Calculated properties

With r2SCAN meta-GGA, we obtain for BN3Sc2 (No. 164) an average volume per atom of 9 A^3/atom.

Calculations on AlBiLa2O6 (No. 225) with MACE-MPA-0 (machine-learned potential) yield an average volume per atom of 14 A^3/atom.

Calculations on N5Nb3V2 (No. 166) (P = 2 GPa) with PET-OMat-S (machine-learned potential) yield an average volume per atom of 10 A^3/atom.

With r2SCAN meta-GGA, we obtain for Cu2SnS3 (Cm) (+1% uniaxial strain along [100]) an average volume per atom of 20 A^3/atom. Experiment gives unstrained Cu2SnS3 (Cc) a volume of 20.06 Å³/atom (293 K, diffraction).

Calculations on OZr3 (No. 167) with DFT (PBE) yield an average volume per atom of 18 A^3/atom. In the lab, it shows a volume of 17.83 Å³/atom (diffraction).

With GFN1-xTB (tight binding), we obtain for InGa3O6 (Cm) an average volume per atom of 13 A^3/atom.

With PET-MAD-S 1.6 (machine-learned potential), we obtain for silicon (Si) (No. 12) (under uniaxial strain of +1.2% in the [100] direction) an average volume per atom of 21 A^3/atom. As measured, unstrained Si (Fd-3m) has a volume of 20.02 Å³/atom (300 K, diffraction).

Calculations on Pb2ZnSTe2 (P3m1) with DFT (PBE) yield an average volume per atom of 36 A^3/atom.

With EAM (force field), we obtain for Co4Fe3Pd4Pt (No. 25) an average volume per atom of 13 A^3/atom.

Calculations on HfS3Se3Sn2 (No. 8) with optB88-vdW yield an average volume per atom of 25 A^3/atom.

Calculations on Pt2Mo-type Ni2V (No. 71) with DFT (PBEsol) yield an average volume per atom of 11 A^3/atom. Experiment gives Ni2V (Immm) a volume of 11.57 Å³/atom (diffraction).

With DFT (PBEsol), we obtain for ordered Ta0.5Nb0.5C (No. 8) (under uniaxial strain of +1% in the [001] direction) an average volume per atom of 11 A^3/atom.

Calculations on MgZnO2 (P-4m2) with DFT (PBE) yield an average volume per atom of 12 A^3/atom.

Calculations on GeN4Si2 (No. 6) (under biaxial strain of +0.75% in the (100) plane) with DFT (PBE) yield an average volume per atom of 11 A^3/atom.

With DFT (PBEsol), we obtain for AuO7SbV2 (No. 5) (under biaxial strain of +3% in the (001) plane) an average volume per atom of 15 A^3/atom.

With r2SCAN meta-GGA, we obtain for CsGaO2 (Fd-3m) (at 5 GPa) an average volume per atom of 18 A^3/atom.

Calculations on N6NbW3Zr2 (No. 156) with MACE-MPA-0 (machine-learned potential) yield an average volume per atom of 11 A^3/atom.

Calculations on ordered Hf0.75Zr0.25O2 (No. 38) with BLYP yield an average volume per atom of 12 A^3/atom.

Calculations on ordered BaZr0.5Ti0.5O3 (No. 99) with PET-MAD-S 1.6 (machine-learned potential) yield an average volume per atom of 14 A^3/atom.

Calculations on HfN3Ti2 (No. 139) (under biaxial strain of +1.2% in the (100) plane) with DFT (PBE) yield an average volume per atom of 11 A^3/atom.

Calculations on O4VW (No. 65) (AFM, alternating (110) planes) with vdW-DF2 yield an average volume per atom of 11 A^3/atom.

Calculations on Ba2FeHgS4 (No. 123) with SevenNet-l3i5 (machine-learned potential) yield an average volume per atom of 30 A^3/atom.

With PET-OMAD-S+D3(BJ) (machine-learned potential), we obtain for indium metaphosphate (InP3O9) (No. 9) (under biaxial strain of -0.5% in the (001) plane) an average volume per atom of 13 A^3/atom. Experiment gives unstrained InP3O9 (Cc) a volume of 13.12 Å³/atom (diffraction).

With DFT (PBE), we obtain for ordered Mg0.5Cd0.5S (No. 156) an average volume per atom of 24 A^3/atom.